Within r2SCAN+rVV10, Sc<sub>2</sub>AsTe (space group R-3m, rhombohedral) is found to have an elongation of the equilibrium crystal shape of 1.01, a flatness of the Wulff construction of 1, a relative area of the most exposed facet family in the Wulff construction of 97 %, an average surface energy of the equilibrium crystal shape of 0.74 J/m², a 5 nm particle formation energy of -1.375 eV atom⁻¹ and a Wadell sphericity of the Wulff polyhedron of 0.81.
In the lab, Na3PS4 (P-421c) shows a volume of 21.44 Å³/atom (300 K, diffraction). tetragonal Na3PS4 (space group P-421c) was studied in DFT-r2SCAN, where its V/N equals 21.2 Å^3/atom.
Rb<sub>2</sub>Cd<sub>2</sub>O<sub>3</sub> (rubidium cadmium oxide) (space group P2<sub>1</sub>/c, monoclinic) was studied in DD-r2SCANH with spin-orbit coupling, where its DD-r²SCANH E<sub>g</sub>(min. direct) − E<sub>g</sub>(fundamental) equals 0.00 eV.
Within B3LYP, PbZn<sub>15</sub>O<sub>16</sub> (lead zinc oxide) (space group Cm, monoclinic) is found to have a calculated band gap of 2.65 eV.
Experimentally, NbB2 (P6/mmm) has a work function of 3.65 eV (probably effective work function, thermionic emission). The (11-22) face of hexagonal NbB<sub>2</sub> was studied in DFT (LDA), where its work function equals 4.61 eV.
Within r2SCAN+rVV10, KAg<sub>2</sub>AsO<sub>4</sub> (space group I-42m, tetragonal) is found to have a magnetic moment of 0.00 μ_B/atom.
CaCrTeO<sub>6</sub> (space group P-31c, trigonal) was studied in r2SCAN+rVV10, where its E<sub>form</sub> equals -2.10 eV atom⁻¹.
TiS<sub>3</sub> (titanium sulfide) (space group P2<sub>1</sub>/m, monoclinic) was studied in vdW-DF-cx, where its magnetic moment equals 0.00 μ_B/atom.
Measurements on RhSi (P213) find a formation enthalpy of -122.17 kJ/mol. B31 RhSi was studied in DFT-r2SCAN, where its E<sub>form</sub> equals -0.85 eV atom⁻¹.
Within DFT-r2SCAN, intermetallic CaMg<sub>2</sub>Bi<sub>2</sub> (space group P-3m1, trigonal) is found to have a high-frequency dielectric constant ε<sub>∞</sub> (r2SCAN) of 10.77.
MnAl<sub>2</sub>Si (manganese aluminum silicide) (space group P4<sub>2</sub>/mnm, tetragonal) was studied in r2SCAN+rVV10, where its V/N equals 15.1 Å^3/atom.
Cl at an interstitial site (Cl<sub>i</sub>) in intermetallic CoAl<sub>4</sub> (space group Cmmm, orthorhombic) was studied in DFT-r2SCAN, where its excess volume of the cell with one added Cl atom over the pristine cell equals 26.1 Å³ and its total magnetic moment of the cell with one extra Cl atom relative to the pristine cell equals 0.00 μ_B.
Within DFT-r2SCAN, intermetallic Ce<sub>4</sub>Ni<sub>3</sub>Ga (space group Pmm2, orthorhombic) is found to have a K<sub>0</sub> of 45 GPa.
intermetallic YMo<sub>2</sub>Fe<sub>5</sub>Co<sub>5</sub> (space group P-1, triclinic) was studied in DFT-r2SCAN, where its elongation of the equilibrium crystal shape equals 1.021, its flatness of the Wulff construction equals 1.01, its average surface energy of the equilibrium crystal shape equals 2.36 J/m², its 5 nm particle formation energy equals 0.256 eV atom⁻¹ and its Wadell sphericity of the Wulff polyhedron equals 0.96.
Experiment gives HgGa2S4 (I-4) a density of 5 g/cm³ (defect chalcopyrite). Within r2SCAN+rVV10, defect chalcopyrite HgGa<sub>2</sub>S<sub>4</sub> is found to have a ρ<sub>calc</sub> of 4.96 g/cm³, a decomposition energy (negative if stable) of -26 meV/atom and a cohesive energy of the solid of 3.41 eV atom⁻¹.
Within DFT-r2SCAN, intermetallic Au<sub>2</sub>InBi (space group Pm, monoclinic) is found to have a V/N of 23.1 Å^3/atom.